Formula, Symmetry, experiment, Theory, Result
Ga4YLa2Cl, I4/mcm, -, DFT-PBE, net moment 0.0 μB/atom
mercury(II) metavanadate, C2/m, -, DFT-HSE06, calculated least direct gap 3.30 eV
Fe2Sr3O5I2, I4/mmm, -, r2SCAN+U, calculated band gap 2.5 eV
CaMg2Sb2, P-3m1, volume = 28.51 Å³/atom (diffraction), r2SCAN+rVV10, volume 28 Å³/atom